S$_{3}$TeVW (space group #156)
functional: PBE+D3(BJ)
mass density: 6.913 g/cm³
mean distance to the closest neighbouring atom: 2.436 Å
unit-cell edge length a: 3.243 Å
c-axis lattice parameter: 12.09 Å
average V-site bond length (6 nearest neighbors): 2.370 Å

Au (space group Fm-3m)
functional: DFT (PBE)
V/N: 18 Å³ per atom
observed: volume = 16.96 Å³/atom (diffraction)

YScAlN3 (space group Cmmm)
functional: DFT (PBE)
remark: doubtful: the gap is so narrow that the bands may be inverted
orientationally averaged effective hole mass (harmonic average): 0.366 m0

PtCu5 (space group Cmmm), -2% uniaxial strain along [001]
functional: DFT (PBEsol)
D(E) averaged from about 0.2 eV below to about 0.2 eV above E$_{F}$: 0.314 states/eV per atom
E(ε) − E(0): 1.554 meV atom⁻¹
uniaxial stress (tension positive): -1.831 GPa